Simulation summary

crystal & symmetry & system & method & remark & result & experiment \\
\hline
Li4Pd2GeTe & P-4m2 & - & r²SCAN+rVV10, for the best-conducting or the mean polarisation & above a zero of ε1 at 1.86 eV that is too damped to count & first plasmon energy Ep (best-conducting or mean polarisation) 14.10 eV & - \\
PtSnO4 (platinum tin oxide) & P2/m & (101) surface & DFT (r2SCAN) & - & surface formation energy 1.3 J/m² & - \\
Al2O3 (alumina) & Pbam & - & DFT (r2SCAN) & - & atomic volume 12 Å³/atom & Al2O3 (R-3c): volume = 8.48 Å³/atom (diffraction) \\
Mn2AlHf2N5 (manganese aluminum hafnium nitride) & R3m & - & DFT (r2SCAN) & - & atomic volume 12 Å³/atom & - \\
Mg3NbN3F & Pm-3m & - & DFT (r2SCAN) & - & difference in reflectivity between polarization directions at a wavelength of 633 nm 0 points; average interband ε2 from 800 to 2500 nm 0.8; volume-normalized absorption cross-section of a small spherical particle in water, averaged over λ = 700–1350 nm 43.2 μm² per μm³; volume-normalized absorption cross-section of a small spherical particle in water, averaged over λ = 400–700 nm 4.9 μm² per μm³ & - \\
Fe5Pd7Se8 (iron palladium selenide) & Pm & - & DFT (r2SCAN) & - & maximum local magnetic moment 3.21 μB; volume magnetization μ0M 0.00 T; magnitude of the spin polarization at the Fermi level 0.00 %; ferromagnetic stabilization energy relative to the lowest competing magnetic order -122 meV per magnetic atom & - \\
Cs3KRe2N6 (cesium potassium rhenium nitride) & Cmc21 & - & DFT (r2SCAN) & - & magnetic moment 0.0 Bohr magnetons per atom & - \\
Tb2Ni6ZnAl8Si & Cmmm & - & DFT (r2SCAN) & - & intrinsic (phonon-limited) resistivity along the easy transport direction at 300 K 7.43 micro-ohm cm; ratio of the largest to the smallest principal resistivity 3.13; phonon contribution to the resistivity at 77 K (Ziman formula, r2SCAN meta-GGA) 1.69 micro-ohm cm; temperature coefficient of the phonon-limited resistivity at 300 K in r2SCAN 0.383 % per K; r2SCAN Drude scattering time τ at 300 K 22.6 fs; Drude plasma frequency calculated with r2SCAN 4.02 eV & - \\
Rb4Pd & P-3m1 & - & r²SCAN+rVV10 & - & atomic volume 75 Å³/atom & - \\
GaAsO4 & Cmmm & temperature: 300 & Boltzmann equation in r²SCAN & - & isotropic average of the lattice thermal conductivity tensor at 300 K (Boltzmann transport, r2SCAN meta-GGA) 30.52 W/m·K; κ_lat along the lowest-conductivity axis (T = 300 K, BTE, r²SCAN) 13.54 W/m·K; ratio of maximum to minimum directional lattice thermal conductivity at 300 K from the Boltzmann transport equation with the r2SCAN functional 3.05; average relative linewidth ⟨Γ/ω⟩ at 300 K from the r2SCAN phonon Boltzmann equation 1.13 %; wave-like tunneling fraction of the lattice thermal conductivity at 300 K from the Boltzmann transport equation with r2SCAN 0.90 % & - \\
LiAg3Si2O6 & Pc & - & r²SCAN+rVV10 & - & mass density 5.37 g cm⁻³; E_hull (compound itself excluded from the hull) 48 meV atom⁻¹; cohesive energy 5.01 eV/atom & - \\
K3V5O14 (potassium pentavanadate) & P31m & - & r²SCAN+rVV10 & - & largest principal value of the r2SCAN BTE lattice thermal conductivity tensor at 300 K 1.46 W/m·K & - \\
Mg-Ni compound MgNi & Pm-3m & - & r²SCAN, Reuss's bound at 300 K & - & bulk modulus in the Reuss approximation at T = 300 K from the r2SCAN meta-GGA 89.8 GPa & - \\
VOF3 (vanadium oxytrifluoride) & P-421m & - & DFT (r2SCAN) & - & bulk elastic modulus 12 GPa & - \\
CsIn2SbAs & Pmmn & - & phonons alone in PBEsol, at 300 K & - & electron mean free path at 300 K 10.3 nm & - \\
CuHg2AlSe4 (copper mercury aluminum selenide) & I-42m & - & hybrid DFT (HSE06) & - & magnetic moment 0.0 Bohr magnetons per atom & - \\
Cr5O12 (chromium oxide) & P21/c & temperature: 300 & Boltzmann equation in r²SCAN+U & - & average frequency-normalised phonon broadening at 300 K at the r2SCAN+U level 4.0 % & - \\
Rh-Sn-Bi compound Rh6Sn5Bi & P-6 & - & DFT (r2SCAN) & - & ΔHf -0.4 eV/atom & - \\
Bi2Te (bismuth telluride) & P-3m1 & - & DFT (r2SCAN) & - & width of the hyperbolic energy window 0.00 eV; metric chroma (C*) 5; L* colour parameter 85; red–green coordinate a* -2; yellowness (b*) -5; planar-surface αs 39 % & - \\
MgGa2GeSb4 & I-4 & (100) surface & DFT (r2SCAN) & - & valence band maximum below the vacuum level 4.7 eV & - \\
AlTi3Si3O12N & R3 & - & DFT (r2SCAN) & - & shear modulus μ 86 GPa; elastic modulus 216 GPa & - \\
K5CaCu5O6 (potassium calcium copper oxide) & C2/m & - & r²SCAN+U & - & ΔHf -1.3 eV/atom & - \\
ZnAu2O4 (zinc gold oxide) & C2/m & - & DFT (r2SCAN) & - & atomic volume 12 Å³/atom & - \\
V5Ge3 & I4/mcm & - & DFT (PBEsol) & - & frequency shift per unit pressure of the highest Gamma-point phonon 3.54 cm⁻¹ per GPa; −∂ln ω/∂ln V of the highest-frequency phonon at Γ 1.80; pressure coefficient of the highest-frequency Raman mode 3.28 cm⁻¹ per GPa; γ_min for Γ-point modes with ω > 50 cm⁻¹ 0.97; bulk modulus from hydrostatic compression 192 GPa; frequency of the highest optical mode at q = 0 neglecting LO–TO splitting 377 cm⁻¹ & - \\